Within PET-OMat-S (machine-learned potential), IrPdGe₂ (P2₁) is found to have a lowest q = 0 optical phonon frequency ν_opt (minus sign if imaginary) of 65.22 cm-1.
Pb₃Si₅ (Amm2) was studied in AM05, where its N(E) within ~0.2 eV of E_F equals 0.285 states/eV per atom.
HfZrC₂O₈ (I4̄m2) (under 6 GPa) was studied in HSE06@PBE, where its calculated direct gap E_g,dir equals 7.067 eV.
Within PET-OMAD-S (machine-learned potential), ordered InP₀.₆As₀.₄ (Cm) is found to have an atomic volume of 26 Å^3/atom.
TiMoGeSi₃ (C2) ((001) biaxial strain, ε_∥ = -2.25%, ε_⊥ = 0) was studied in RPBE, where its calculated energy band gap equals 0.0 eV.
ScIn₂GaO₆ (R3) ((0001) biaxial strain, ε_∥ = +2.4%, ε_⊥ = 0) was studied in PBE, where its mean nearest-neighbour distance equals 2.088 angstrom, its shortest Ga–neighbor distance in the first coordination shell equals 2.022 angstrom and its maximum first-shell bond length around gallium equals 2.163 angstrom.
A sheet of gallium(II) telluride (GaTe) (biaxially strained in plane by +2.4%) was studied in LDA, where its ionisation energy equals 5.4 eV.
SnO (Cmce) (started as Cmc21) was studied in LDA, where its calculated direct gap E_g,dir equals 1.694 eV. As measured, SnO (P4/nmm) has a smallest direct gap of 2.27 eV.
W2MoO9 (Cmmm) was studied in PBE, where its lowest q = 0 optical phonon frequency ν_opt (minus sign if imaginary) equals -389.6 cm-1.
Within PBEsol+D3(BJ), Ga₂AlAs₂P (I4̄m2) is found to have a calculated energy band gap of 1.3 eV.
Within rev-vdW-DF2, Mg₂AgZn (Fm3̄m) is found to have a bulk modulus K of 57 GPa.
LuCoSi₂ (Immm) was studied in PBE, where its unit-cell parameter a equals 3.997 angstrom, its lattice constant b equals 8.320 angstrom and its c lattice constant equals 15.03 angstrom.
Within MACE-MPA-0 (machine-learned potential), Li₂RhAlO₄ (P3̄m1) is found to have a lowest q = 0 optical phonon frequency ν_opt (minus sign if imaginary) of -190.5 cm-1.
Within PBEsol, TlPb₃ (Fm3̄m) (remark: doubtful) is found to have a mean Fermi speed of 9.769 10⁵ m/s.
In3GaP2As2 (Cm) (-0.8% biaxial strain in the (010) plane) was studied in HSE06, where its calculated direct gap E_g,dir equals 0.803 eV.
Ga4As3 (R-3m) was studied in PET-OMat-S (machine-learned potential) (remark: without LO-TO splitting), where its highest Γ-point phonon frequency equals 144 cm-1.
Within PBEsol, L12 FeNi3 (Pm-3m) is found to have a lowest q = 0 optical phonon frequency ν_opt (minus sign if imaginary) of 209.6 cm-1.
Within LDA, ZnPb₃O₄ (P4mm) (in the ZnSn₃O₄ lattice) is found to have a conduction-band effective mass of 0.48 m_0.
Within PBE, TiVO₄ (Cmmm) (biaxially strained by +2% in the (001) plane) is found to have a unit-cell parameter a of 6.648 angstrom, a lattice constant b of 6.709 angstrom, a c lattice constant of 2.875 angstrom, a volumetric mass density of 4.217 g/cm³, a mean nearest-neighbour distance of 1.935 angstrom and a shortest O–neighbor distance in the first coordination shell of 1.925 angstrom.
Li₃PSeS₃ (Aem2) was studied in MACE-MPA-0+D3(BJ) (machine-learned potential), where its bulk modulus K equals 36 GPa.
Fe₆CoPt (P4/mmm) was studied in PET-OMat-S (machine-learned potential), where its atomic volume equals 12 Å^3/atom.
Within PBEsol, bismuth antimonate (BiSbO₄) (Cmmm) is found to have a low-frequency dielectric constant of 22. Experiment gives BiSbO4 (C2/c) a static permittivity of 19.3 (powder, microwave dielectric measurement).
Within PBE, L11 NiCu is found to have an E_f of 0.0 eV per atom.
Within RPBE, ordered Zr₀.₂₅Ti₀.₇₅O₂ (Cmmm) is found to have an atomic volume of 11 Å^3/atom.
Within PET-OMat-S (machine-learned potential), In₃PAsSb (P3m1) is found to have a bulk modulus K of 45 GPa.
MoAg (Pmma) was studied in PET-OMAD-S (machine-learned potential), where its atomic volume equals 16 Å^3/atom.
Within PBE, ZrTiN2 (R-3m) (+0.8% biaxial strain in the (0001) plane) is found to have a N(E) within ~0.2 eV of E_F of 0.387 states/eV per atom, an energy difference ΔE with respect to the unstrained lattice of 1.807 meV/atom and a half-trace of the in-plane stress tensor (compression negative) of 3.544 GPa.
GeSb₂S₄ (R3m) (under 6 GPa) was studied in r²SCAN+rVV10, where its atomic volume equals 21 Å^3/atom.
Within LDA, ordered NbSe₀.₂₅Te₁.₇₅ (Pm) (remark: doubtful) is found to have a N(E) within ~0.4 eV of E_F of 0.764 states/eV per atom.
MgZn2O3 (C2/m) (-0.8% uniaxial strain along [100]) was studied in PET-OMat-S (machine-learned potential), where its atomic volume equals 10 Å^3/atom.
Within HSE06@PBE, Li2TaNbO6 (R3) is found to have a calculated energy band gap of 5.5 eV.
LaNdBi₂ (R3̄m) (biaxially strained by +1.5% in the (0001) plane) was studied in PBE, where its (0001) out-of-plane strain equals -1.685 %.